Calculated properties

Compound & Space group & System & Functional & Remark & Result & measured \\
\hline
Mo6CoAg & Pm-3, No. 200 & - & r²SCAN+rVV10 & - & net magnetic moment 0.3 μB per atom & - \\
Al3PAs2 & P3m1, No. 156 & - & SCAN & - & calculated band gap 1.7 eV & - \\
PbO & P63mc, No. 186 & - & vdW-DF-cx & doubtful: it relaxed to a cell whose proportions differ from the given one's by over 8% & volume 21 Å³ per atom & PbO (P4/nmm): volume 19.83 Å³/atom (295 K, diffraction) \\
Heusler MnCo2Si & Fm-3m & - & PBEsol & - & density 7.694 g/cm³; mean distance to the nearest neighbour 2.415 Å; lattice constant a 5.577 Å; mean distance from the Si site to its 8 nearest neighbours 2.415 Å & a = 5.654 Å (L21, 298 K) \\
ordered Mg0.5Cd0.25Zn0.25S & Pm, No. 6 & - & PET-OMat-S (machine-learned potential) & - & shear modulus (Hill average) 21.43 GPa; Young's modulus (Hill average) 57.08 GPa & - \\
CsCaBr3 & P63/mmc, No. 194 & - & HSE06@PBE & - & calculated band gap 5.6 eV & - \\
MnNiP2 & P-3m1 & on the lattice of MnNiAs2 & PBE & doubtful & mean Fermi velocity 4.551 10⁵ m/s & - \\
CsCl-type CsI & - & - & r2SCAN & - & lattice constant a 4.614 Å; density 4.393 g/cm³; mean distance to the nearest neighbour 3.996 Å & a = 4.57 Å (298 K), density 4.51 g/cm³ (CsCl type) \\